{"formula": "Ga11Al12Ge2As23", "sg": "P3m1", "xc": "r2SCANh", "calculated band gap [eV]": 0.84}
{"formula": "ZnIn4As4Te", "sg": "Cc", "xc": "DFT-HSE06", "calculated band gap [eV]": 0.71}
{"formula": "orthorhombic perovskite neodymium indate", "xc": "DFT-HSE06", "remark": "4f levels left out", "calculated band gap [eV]": 4.24, "experiment": "optical gap 4.13 eV (powder, diffuse reflectance)"}
{"formula": "La2CuO2(O2)2", "sg": "P-1", "xc": "r2SCAN+U+rVV10", "calculated band gap [eV]": 1.20}
{"formula": "YSiTe3", "sg": "R-3", "xc": "DD-RSH-CAM with spin-orbit coupling", "calculated band gap [eV]": 1.51}
{"formula": "BiInHf2Ti4O16", "sg": "P2/c", "xc": "r2SCAN+rVV10", "calculated band gap [eV]": 1.95}
{"formula": "IrSiSe", "sg": "P21/c", "xc": "DFT-HSE06", "calculated band gap [eV]": 1.62}
{"formula": "La2Mg2Zn2HfWO12", "sg": "P2/c", "xc": "DFT-HSE06", "calculated band gap [eV]": 3.84}
{"formula": "2H-aluminum phosphide", "xc": "DFT-HSE06", "calculated band gap [eV]": 2.67, "experiment": "AlP (F-43m): band gap 2.45 eV (300 K, indirect absorption edge)"}
{"formula": "NaNbTe2", "sg": "P63/mmc", "xc": "DFT-HSE06", "calculated band gap [eV]": 0.81}
{"formula": "Ni2Al2O2(AsO3)(AsO4)", "sg": "P21/m", "xc": "r2SCAN+U", "calculated band gap [eV]": 3.37}
{"formula": "α-vanadium pentoxide", "xc": "GW (G0W0 from r2SCAN)", "calculated band gap [eV]": 3.38, "experiment": "band gap 2.06 eV (powder, diffuse reflectance)"}
{"formula": "Mg4SbTe2Br", "sg": "I-42m", "xc": "DFT-HSE06", "calculated band gap [eV]": 2.31}
{"formula": "AuScO2", "sg": "P63/mmc", "xc": "an optimally tuned hybrid with spin-orbit coupling", "calculated band gap [eV]": 3.18}
{"formula": "BaAuInS3", "sg": "Cmcm", "xc": "DFT-HSE06", "calculated band gap [eV]": 1.68}
{"formula": "SrTi2N3", "sg": "Immm", "xc": "DFT-PBEsol", "calculated band gap [eV]": 0.00}